Within MACE-MPA-0 (machine-learned potential), PbBi3Fe3TiO12 (R3) is found to have a c44 of 31.46 GPa, a Voigt-Reuss-Hill Poisson ratio ν_VRH of 0.306, a polycrystalline longitudinal elastic wave velocity v_l of 4.314 km/s, a transverse elastic wave velocity in the polycrystal of 2.280 km/s and a Debye characteristic temperature from elastic data of 321.6 K. Within HSE06, Zr4C3P (R-3m) is found to have a compression modulus of 208 GPa. Sr2IrCoSi2 (P-4m2) was studied in r2SCAN, where its mean atomic volume equals 24 A^3/atom. Within HSE06, ε-TaN (P-62m) (under +1.2% shear between [1-100] and [11-20]) is found to have a density of states within about 0.2 eV of the Fermi energy of 0.065 states/eV per atom. Within r2SCAN+rVV10, Au2Co2TeO6 (C2/m) is found to have a net magnetization of 0.5 Bohr magnetons per atom. Within PET-OMat-S (machine-learned potential), CoPd6Al (P4/mmm) (remark: not the ground state) is found to have an arithmetic mean of the Voigt and Reuss shear moduli of 54.14 GPa, an E_VRH of 145.8 GPa, a c11 of 198.7 GPa, a c12 of 134.4 GPa, a c13 of 141.7 GPa and a c33 of 197.2 GPa. Within r2SCAN, Ca2Cu2BiSb (P-4m2) is found to have a mean atomic volume of 24 A^3/atom. NbC (P-6m2) (uniaxially strained by -0.8% along [0001]) was studied in r2SCAN, where its mean atomic volume equals 12 A^3/atom. Experimentally, unstrained NbC (Fm-3m) has a volume of 11.16 Å³/atom (diffraction). Ba3P2O2Se6 (P-3m1) (in the Ba3P2O2S6 lattice) was studied in r2SCAN, where its average nearest-neighbor distance equals 2.111 Å and its average distance from the Se site to its first coordination shell equals 2.183 Å. C4H8N2O2Se (P-1) (uniaxially strained by -1.5% along [010]) was studied in r2SCAN+rVV10 (remark: doubtful), where its reciprocal of the direction-averaged inverse hole effective mass equals 3.351 m0. Within r2SCAN+SOC, BaAu2 (Imma) (in the BaHg2 lattice) is found to have a calculated bandgap energy of 0.0 eV. Within PBEsol, BaCu (Pnma) is found to have a theoretical density of 5.469 g/cm^3, an average nearest-neighbor distance of 2.870 Å, an a of 8.467 Å, a b lattice parameter of 4.478 Å, a lattice constant c of 6.434 Å and a mean distance between the copper site and the 9 closest atoms of 3.192 Å. CsKPdSi2 (P-6m2) was studied in vdW-DF-C09, where its mean atomic volume equals 39 A^3/atom. Within r2SCAN+D3(BJ), COS (R3m) (at a pressure of 3 GPa) is found to have a lowest Γ-point phonon frequency excluding acoustic modes (imaginary reported as negative) of 157.3 cm-1. Mg2Cd3Se4Te (Imm2) was studied in r2SCAN, where its mean atomic volume equals 29 A^3/atom. Within HSE06, HfAlN (P4/nmm) is found to have a c33 of 144.8 GPa, a c44 of 80.53 GPa, a Voigt-Reuss-Hill Poisson ratio ν_VRH of 0.208, a polycrystalline longitudinal elastic wave velocity v_l of 5.461 km/s, a transverse elastic wave velocity in the polycrystal of 3.316 km/s and a Debye characteristic temperature from elastic data of 458.7 K. CoAg (R-3m) (under biaxial strain of +0.8% in the (0001) plane) was studied in r2SCAN, where its average in-plane stress (σ_xx + σ_yy)/2 (tensile > 0) equals 2.626 GPa. Zr2Ni4GaSb (P-3m1) (uniaxially strained by +1% along [1-100]) was studied in MACE-MPA-0 (machine-learned potential), where its mean atomic volume equals 15 A^3/atom. Within PBEsol, TaV5Nb (P-1) (at a pressure of 5 GPa) is found to have a mean atomic volume of 14 A^3/atom. Within SevenNet-0 (machine-learned potential), Tl2Li2SeTe (P4mm) is found to have an arithmetic mean of the Voigt and Reuss shear moduli of 5.01 GPa, an E_VRH of 14.18 GPa, a c11 of 39.63 GPa, a c12 of 16.34 GPa, a c13 of 25.77 GPa and a c33 of 39.31 GPa. Ta8Co3NiAl12 (R-3m) (at a pressure of 5 GPa) was studied in TASK, where its calculated bandgap energy equals 0.0 eV. MoReS4 (P-6m2) (at a pressure of 1.5 GPa) was studied in LDA, where its density of states within about 0.2 eV of the Fermi energy equals 0.623 states/eV per atom and its max. atomic spin moment m_s equals 0.000 Bohr magnetons. Within HSE06+D3(BJ), TaTi2S2Se4 (Cm) (under biaxial strain of -1.5% in the (001) plane) is found to have a calculated bandgap energy of 0.0 eV. C4H12Ag2N4O8Pt (P21/c) (at a pressure of 0.5 GPa) was studied in r2SCAN+D3(BJ), where its calculated bandgap energy equals 1.6 eV.